Calculated properties

Crystal & Symmetry & Case & Functional & Remark & Atomic volume [Å3/atom] & measured \\
\hline
hexagonal MgZnGeSb2 & P-6m2, no. 187 & - & PBEsol & - & 25.8 & - \\
monoclinic Bi3Sb & Cm, no. 8 & +1.5% strain applied along the [100] axis & optB88-vdW & - & 37.4 & - \\
hexagonal MoSSe & P-6m2, no. 187 & - & GFN1-xTB (tight binding) & doubtful: it relaxed to a cell whose proportions differ from the given one's by over 8% & 19.0 & - \\
rhombohedral Ga5AlP3Sb3 & R3, no. 146 & - & PET-OMat-S (machine-learned potential) & - & 25.4 & - \\
marcasite-type RuP2 & Pnnm & +2% uniaxial strain along [100] & PBEsol & - & 14.4 & unstrained RuP2 (Pnnm): volume 14.42 Å³/atom (diffraction) \\
HfTiGe2 & Cmmm & +0.75% biaxial strain in the (100) plane & PBEsol & - & 17.0 & - \\
monoclinic B6N5P & Cm, no. 8 & under biaxial strain of +1.2% in the (001) plane & MACE-MPA-0 (machine-learned potential) & - & 7.0 & - \\
trigonal Co5Ni3SiGe3 & P3m1, no. 156 & - & PBEsol & - & 11.0 & - \\
orthorhombic AlIn3N4 & Pmm2, no. 25 & - & LDA & - & 14.8 & - \\
tetragonal LiLaTiO4 & P4/nmm, no. 129 & - & PBE & - & 12.5 & volume 12.28 Å³/atom (diffraction) \\
monoclinic GeSi3O8 & C2/m, no. 12 & under biaxial strain of -1% in the (100) plane & rigid-ion Morse (force field) & - & 8.5 & - \\
tetragonal BeSe & P4_2/mnm, no. 136 & - & PET-MAD-S 1.6 (machine-learned potential) & - & 18.0 & - \\
orthorhombic LiHfZr2 & Pmm2, no. 25 & at p = 3 GPa & PBEsol & - & 20.1 & - \\
4H-SiC & - & at p = 2 GPa & PBE & - & 10.4 & SiC (R3m) at ambient pressure: volume 10.36 Å³/atom (diffraction) \\
rhombohedral YInOSe & R3m, no. 160 & - & MACE-MPA-0 (machine-learned potential) & - & 23.5 & - \\
orthorhombic Nb5Ga13 & Cmmm, no. 65 & - & PBE & - & 16.3 & volume 15.99 Å³/atom (diffraction) \\
monoclinic WTi3 & P2/m, no. 10 & - & EAM (force field) & - & 17.3 & - \\
monoclinic ScGa3N4 & Pm, no. 6 & - & GFN1-xTB (tight binding) & - & 11.9 & - \\
orthorhombic GaAlAsP & Pmm2, no. 25 & - & PBEsol & - & 21.5 & - \\
rock-salt InN & Fm-3m, no. 225 & - & r²SCAN & - & 12.6 & InN (P63mc): volume 15.39 Å³/atom (diffraction) \\
trigonal Se & P3221 & - & revPBE+D3 & - & 27.1 & volume 27.26 Å³/atom (diffraction) \\
trigonal MgZnSSe & P3m1, no. 156 & - & PBE & - & 23.4 & - \\
rhombohedral InScO3 & R32, no. 155 & - & LDA & - & 11.9 & - \\
cubic PdCuAuAl & F-43m, no. 216 & at p = 5 GPa & PBE & - & 14.6 & - \\
L12 Pt3Zn & - & - & MACE-MPA-0 (machine-learned potential) & - & 15.1 & volume 14.75 Å³/atom (diffraction) \\
orthorhombic Sn2RuTaO6 & Pmm2, no. 25 & - & MACE-MPA-0 (machine-learned potential) & - & 13.6 & - \\
hexagonal BAl3C3 & P6_3/mmc, no. 194 & - & PET-MAD-S 1.6 (machine-learned potential) & - & 10.1 & - \\
naquite (FeSi) & - & - & SevenNet-l3i5 (machine-learned potential) & - & 11.0 & - \\
trigonal PtNiCu & P3m1, no. 156 & - & PBE & - & 13.1 & - \\
trigonal FeCo3Pt2 & P3m1, no. 156 & - & EAM (force field) & - & 12.5 & - \\
orthorhombic Ta2WMoS8 & Pmm2, no. 25 & - & r²SCAN+D3(BJ) & - & 18.7 & - \\
Ge4S2SeTe & Pm & +2% biaxial strain in the (001) plane & rev-vdW-DF2 & - & 24.2 & - \\